Simulation summary

| crystal | symmetry | functional | remark | result | experiment |
|---|---|---|---|---|---|
| C15H15BF4N2 | P21 | r2SCAN+rVV10 | - | m*_DOS (electrons) 7.2 m_0; effective density of states at the conduction band edge at 300 K 4.9e+20 cm^-3; energy distance from the lowest conduction band to the next 0.00 eV; hole eff. mass 5.5 m_0; DOS effective mass m*_DOS (holes) 5.1 m_0; effective density of states in the valence band at 300 K 2.9e+20 cm^-3 | - |
| MgH2P2O6·4H2O | P-1 | r2SCAN+rVV10 | - | mean atomic volume 9 Å^3/atom | volume 9.35 Å³/atom (223 K, diffraction) |
| (NH4)2PO3F | Pna21 | r2SCAN+rVV10 | - | hole eff. mass (b direction) 4.3 m_0; hole effective mass along [001] 11 m_0 | - |
| ZrNiBC | P4/nmm | DFT (r2SCAN) | - | optical reflectivity R at 450 nm 48 %; optical reflectivity R at 550 nm 48 %; optical reflectivity R at 633 nm 51 %; optical reflectivity R at 650 nm 52 % | - |
| Nb2Pt9Ag | P4/mmm | DFT (r2SCAN) | - | mean atomic volume 16 Å^3/atom | - |
| LaTe2 | Pma2 | r2SCAN+rVV10 | - | colour parameter L* 63; a* 4; b* (CIELAB color) -3; chroma in the CIE L*a*b* colour space 5 | - |
| SrPb2OsO6 | P21/c | DFT (r2SCAN) | - | avg. Bader vol. (Sr) 16.5 Å³; avg. Bader vol. (Pb) 21.5 Å³; avg. Bader vol. (Os) 10.1 Å³; avg. Bader vol. (O) 13.5 Å³ | - |
| C14H13N3O8 | P-1 | r2SCAN+rVV10 | - | shortest C–C bond length 1.38 Å | - |
| Hg(HF2)2 | Fddd | r2SCAN + spin-orbit coupling | - | valence-band spin splitting 0.00 meV; spin-splitting parameter α of the valence band 0.00 eV Å; CB spin splitting 0.00 meV; linear spin-splitting coefficient of the conduction band 0.00 eV Å | - |
| LiBC4N4 | P-43m | DFT (r2SCAN) | - | splitting of the top two valence bands 0.00 eV | - |
| 2H-CuScO2 | P63/mmc | DFT (r2SCAN) | - | single-crystal elastic constant C11 224 GPa; single-crystal elastic constant C12 72.4 GPa; single-crystal elastic constant C13 106 GPa; single-crystal elastic constant C33 394 GPa; single-crystal elastic constant C44 20.8 GPa | - |
| Mg3Pd2Ga | Fd-3m | DFT (r2SCAN) | - | shortest Pd–Ga bond length 2.60 Å; shortest Mg–Pd bond length 2.73 Å | - |
| BaAgMgF7 | P21/c | DFT (r2SCAN) | - | E_form -2.9 eV atom⁻¹ | - |
| SrPdCuP2 | I-4m2 | DFT (r2SCAN) | - | shear modulus G 54.6 GPa; E 139 GPa; Poisson's ratio ν 0.27; ρ_calc 6.20 g/cm^3; hydrostatic bulk modulus 102 GPa; elastic anisotropy (universal index) 0.25 | - |
| C7H4ClFO | P21/c | r2SCAN+rVV10 | - | per-atom electron population of the occupied C(2p) states 2.7; centroid of the occupied C 2p PDOS (E_VBM = 0) -4.52 eV; per-atom electron population of the occupied H(1s) states 0.7; centroid of the occupied H 1s PDOS (E_VBM = 0) -5.36 eV; per-atom electron population of the occupied O(2p) states 4.5; centroid of the occupied O 2p PDOS (E_VBM = 0) -3.63 eV | - |
| Yb3Cu4Si4 | Immm | DFT (r2SCAN) | - | magnetization M 0.1 μB per atom | - |
| NbVMn | Imma | DFT (r2SCAN) | - | DOS(EF) 0.60 per eV per atom | - |
| La6PdZn5 | Cmmm | DFT (r2SCAN) | - | shortest La–Zn bond length 3.17 Å; shortest La–Pd bond length 3.19 Å | - |
| Sr3Ru2Sn7 | Cmmm | DFT (r2SCAN) | metallic, and in good metals electrons carry most of the heat | bulk-to-shear modulus ratio 2.86; P-wave velocity VP 3.66 km s⁻¹; sound velocity vT (shear mode) 1.79 km s⁻¹; average sound velocity 2.01 km s⁻¹; Debye temperature (ΘD) 200 K; minimum lattice thermal conductivity κ_min 0.45 W/m-K | - |
| K2UMoO6 | I4/mmm | r2SCAN+U | - | shortest Mo–O bond length 2.00 Å; shortest U–O bond length 2.03 Å; shortest K–O bond length 2.92 Å | - |
| RbBBr3 | Pnnm | r2SCAN+rVV10 | - | effective mass of holes in the a direction 1.5 m_0; hole effective mass along [001] 4.1 m_0; hole eff. mass (b direction) 11 m_0 | - |
| LiU2PuS4 | P2/m | DFT (r2SCAN) | - | density of states at the Fermi level with spin-orbit coupling 0.72 per eV per atom | - |
| Ca2NpO5 | Cmcm | DFT (r2SCAN) | - | distance to the convex hull 30 meV atom⁻¹; cohesive energy Ec 6.11 eV atom⁻¹; ρ_calc 5.01 g/cm^3; ΔHf (incl. SOC) -3.306 eV atom⁻¹ | - |
| YSnTe3 | C2/m | r2SCAN+rVV10 | - | plasma energy ħω_p 0.78 eV; rms Fermi velocity ⟨v_F²⟩^(1/2) 3.46 ×10⁵ m/s; figure of merit ρ0λ 300 ×10⁻¹⁶ Ω m²; lowest Drude plasma frequency 0.46 eV; largest principal value of ωp 1.15 eV; product of bulk resistivity and mean free path (ρ0λ) along the optimal axis 149 ×10⁻¹⁶ Ω m² | - |